## Mo5B6 (Cmmm), +1.5% biaxial strain in the (001) plane
GGA-PBEsol results
a-axis length: 3.113 Å
lattice parameter b: 22.62 Å
lattice parameter c: 3.098 Å
density: 8.292 g cm⁻³
average nearest-neighbour interatomic distance: 2.056 Å
shortest Mo–neighbor distance in the first coordination shell: 2.285 Å

## PbSi2C2Sn (#156), (0001) in-plane biaxial strain of +1.5%
rev-vdW-DF2 results
a-axis length: 3.202 Å
lattice parameter c: 11.70 Å
density: 6.489 g cm⁻³
average nearest-neighbour interatomic distance: 2.134 Å
shortest Pb–neighbor distance in the first coordination shell: 2.810 Å
longest Pb–neighbour distance in the first coordination sphere: 3.202 Å

## lithium metaniobate (#12), (001) in-plane biaxial strain of +1%
GGA-PBEsol results
a-axis length: 5.071 Å
lattice parameter b: 9.713 Å
lattice parameter c: 5.045 Å
density: 4.029 g cm⁻³
average nearest-neighbour interatomic distance: 1.967 Å
shortest O–neighbor distance in the first coordination shell: 1.943 Å
observed: unstrained LiNbO3 (trigonal 3m, R3c): density 4.64 g/cm³ (single crystal)

## WNb3S7Se (P3m1), +1% biaxial strain in the (0001) plane
PBE+D3(BJ) results
a-axis length: 3.308 Å
lattice parameter c: 24.05 Å
density: 5.579 g cm⁻³
average nearest-neighbour interatomic distance: 2.467 Å
shortest S–neighbor distance in the first coordination shell: 2.440 Å
longest S–neighbour distance in the first coordination sphere: 2.469 Å

## Cd3Zn2S3Se2 (Cm), +2.25% uniaxial strain along [001]
r²SCAN results
a-axis length: 13.44 Å
lattice parameter b: 4.046 Å
lattice parameter c: 10.29 Å
density: 4.921 g cm⁻³
average nearest-neighbour interatomic distance: 2.455 Å
shortest Se–neighbor distance in the first coordination shell: 2.467 Å

## Al5InGa2P2As6 (Pm)
GGA-PBEsol results
a-axis length: 5.665 Å
lattice parameter b: 4.009 Å
lattice parameter c: 16.06 Å
density: 4.101 g cm⁻³
average nearest-neighbour interatomic distance: 2.427 Å
cell angle beta (conventional cell): 90.08 °

## strontium titanium oxide (#74), (001) in-plane biaxial strain of -1.6%
GGA-PBE results
a-axis length: 5.481 Å
lattice parameter b: 7.743 Å
lattice parameter c: 5.637 Å
density: 5.095 g cm⁻³
average nearest-neighbour interatomic distance: 2.088 Å
shortest Ti–neighbor distance in the first coordination shell: 1.947 Å
observed: unstrained SrTiO3 (Pm-3m): density 5.117 g/cm³ (single crystal)

## Na2H2OTe (#6), uniaxial strain ε = -3% along [010]
GGA-PBEsol results
a-axis length: 4.599 Å
lattice parameter b: 4.542 Å
lattice parameter c: 4.994 Å
density: 3.050 g cm⁻³
average nearest-neighbour interatomic distance: 1.659 Å
shortest Na–neighbor distance in the first coordination shell: 2.295 Å

## ordered Mg0.25Zn0.75O (#1), Cm ordering, 42% unlike pairs
GGA-PBEsol results
a-axis length: 3.255 Å
lattice parameter b: 5.610 Å
lattice parameter c: 6.123 Å
density: 4.980 g cm⁻³
average nearest-neighbour interatomic distance: 1.969 Å

## chalcopyrite magnesium silicon diphosphide
GGA-PBEsol results
a-axis length: 5.735 Å
lattice parameter c: 10.08 Å
density: 2.292 g cm⁻³
average nearest-neighbour interatomic distance: 2.322 Å
observed: a = 5.718 Å (chalcopyrite, 298 K), density 2.29 g/cm³ (chalcopyrite, from lattice constants)

## La2RuAlO6 (#123)
GGA-PBEsol results
a-axis length: 3.853 Å
lattice parameter c: 7.693 Å
density: 7.298 g cm⁻³
average nearest-neighbour interatomic distance: 2.057 Å
shortest Ru–neighbor distance in the first coordination shell: 1.926 Å
longest Ru–neighbour distance in the first coordination sphere: 2.005 Å

## Ge5S2Se3 (Immm)
GGA-PBEsol results
a-axis length: 3.864 Å
lattice parameter b: 5.474 Å
lattice parameter c: 19.33 Å
density: 5.396 g cm⁻³
average nearest-neighbour interatomic distance: 2.711 Å
shortest S–neighbor distance in the first coordination shell: 2.676 Å

## NaYbS2 (#166), uniaxial strain ε = -2% along [0001]
r²SCAN results
a-axis length: 3.907 Å
lattice parameter c: 19.37 Å
density: 5.061 g cm⁻³
average nearest-neighbour interatomic distance: 2.734 Å
shortest Na–neighbor distance in the first coordination shell: 2.862 Å
longest Na–neighbour distance in the first coordination sphere: 2.862 Å
observed: unstrained NaYbS2 (rhombohedral alpha-NaFeO2 delafossite, R-3m): a = 3.895, c = 19.831 Å (hexagonal setting, X-ray diffraction)

## Ba4HgCdSn2 (R-3m)
GGA-PBE results
a-axis length: 6.003 Å
lattice parameter c: 29.41 Å
density: 5.970 g cm⁻³
average nearest-neighbour interatomic distance: 3.665 Å

## Si4C3Ge (#8)
GGA-PBEsol results
a-axis length: 12.32 Å
lattice parameter b: 3.194 Å
lattice parameter c: 5.763 Å
density: 3.650 g cm⁻³
average nearest-neighbour interatomic distance: 1.957 Å
cell angle beta (conventional cell): 117.5 °

## Pt2GaBi (Pmmn), -1% biaxial strain in the (001) plane
GGA-PBEsol results
a-axis length: 4.042 Å
lattice parameter b: 5.463 Å
lattice parameter c: 7.021 Å
density: 14.33 g cm⁻³
average nearest-neighbour interatomic distance: 2.605 Å
shortest Pt–neighbor distance in the first coordination shell: 2.530 Å

## In4TeSeS2, ultrathin sheet
r²SCAN results
a-axis length: 4.038 Å
lattice parameter b: 6.970 Å
average nearest-neighbour interatomic distance: 2.620 Å
thickness between the outermost atoms: 5.426 Å

## Ga3AlO6 (R3), +1% biaxial strain in the (0001) plane
GGA-PBE results
a-axis length: 5.050 Å
lattice parameter c: 13.41 Å
density: 5.584 g cm⁻³
average nearest-neighbour interatomic distance: 1.938 Å
shortest Al–neighbor distance in the first coordination shell: 1.910 Å
longest Al–neighbour distance in the first coordination sphere: 1.996 Å

## SnSi4C2Ge3 (#8), uniaxial strain ε = -2% along [001]
GGA-PBE results
a-axis length: 12.36 Å
lattice parameter b: 3.597 Å
lattice parameter c: 8.793 Å
density: 4.565 g cm⁻³
average nearest-neighbour interatomic distance: 2.092 Å
shortest Sn–neighbor distance in the first coordination shell: 2.246 Å

## ScInO2Se (#10), at 20 GPa
GGA-PBEsol results
a-axis length: 3.944 Å
lattice parameter b: 3.262 Å
lattice parameter c: 5.764 Å
density: 6.363 g cm⁻³
average nearest-neighbour interatomic distance: 2.096 Å
shortest Sc–neighbor distance in the first coordination shell: 1.941 Å

## Ba2TiMoO6 (P4/mmm), -0.5% biaxial strain in the (001) plane
GGA-PBE results
a-axis length: 4.006 Å
lattice parameter c: 8.171 Å
density: 6.516 g cm⁻³
average nearest-neighbour interatomic distance: 2.171 Å
shortest Mo–neighbor distance in the first coordination shell: 2.003 Å
longest Mo–neighbour distance in the first coordination sphere: 2.060 Å

## Cd2Hg6SeSTe6 (#160)
GGA-PBEsol results
a-axis length: 9.018 Å
lattice parameter c: 22.20 Å
density: 7.345 g cm⁻³
average nearest-neighbour interatomic distance: 2.697 Å

## Ta3Si5 (#123)
r²SCAN results
a-axis length: 4.020 Å
lattice parameter c: 7.390 Å
density: 9.500 g cm⁻³
average nearest-neighbour interatomic distance: 2.720 Å
shortest Ta–neighbor distance in the first coordination shell: 2.710 Å
longest Ta–neighbour distance in the first coordination sphere: 2.843 Å

## Rh3Cu3Al2 (R-3m), at 4 GPa
GGA-PBE results
a-axis length: 4.229 Å
lattice parameter c: 20.59 Å
density: 8.642 g cm⁻³
average nearest-neighbour interatomic distance: 2.525 Å
shortest Rh–neighbor distance in the first coordination shell: 2.462 Å
longest Rh–neighbour distance in the first coordination sphere: 3.119 Å